Calculated properties

PBEsol predicts that Cu2Si (Fm-3m) has a V/N of 13.6 Å³ per atom.

PBEsol gives tetragonal BaAuSeF (#129) a V/N of 21.3 Å³ per atom.

AM05 predicts that tetragonal AgLaCuGa2 (#119) has a V/N of 19.3 Å³ per atom.

r2SCAN+rVV10 gives monoclinic In5Al2GaN8 (#8) a V/N of 13.5 Å³ per atom.

MACE-MPA-0 (machine-learned potential) predicts that monoclinic K3AlGa2O6 (#12) has a V/N of 12.2 Å³ per atom.

LAK gives YPd2As2 (P-3m1) a V/N of 20.6 Å³ per atom.

LDA gives MgZnHg4S5Se (Cm) a V/N of 23.7 Å³ per atom.

HISS predicts that orthorhombic GaAl3P3Sb (#38) has a V/N of 22.2 Å³ per atom.

rSCAN predicts that magnesium monoxide (+2.25% [111] uniaxial strain) has a V/N of 9.4 Å³ per atom. Experimentally, unstrained MgO (Fm-3m) has a volume of 9.34 Å³/atom (296 K, diffraction).

r2SCAN+D3(BJ)-ATM+SOC predicts that rhombohedral Cu2SnCl6 (#146) (ε_biax = -3% in the (0001) plane) has a V/N of 22.1 Å³ per atom.

AM05 gives trigonal LiSrRhF6 (#149) a V/N of 14.1 Å³ per atom.

LDA gives tetragonal B4PAsSb2 (#121) (ε_biax = -1.5% in the (001) plane) a V/N of 14.5 Å³ per atom.

HSE06 gives rhombohedral Ag3AuSe2 (#155) (+1% [11-20] uniaxial strain) a V/N of 22.7 Å³ per atom. In experiments on unstrained Ag3AuSe2 (I4132), the volume is 20.62 Å³/atom (diffraction).

HSE06 predicts that orthorhombic Ba2PtAu (#38) has a V/N of 32.0 Å³ per atom.

SCAN gives tetragonal TaSi2C3 (#119) a V/N of 11.6 Å³ per atom.

r²SCAN gives Ra2BaSr3Se6 (Cm) a V/N of 34.8 Å³ per atom.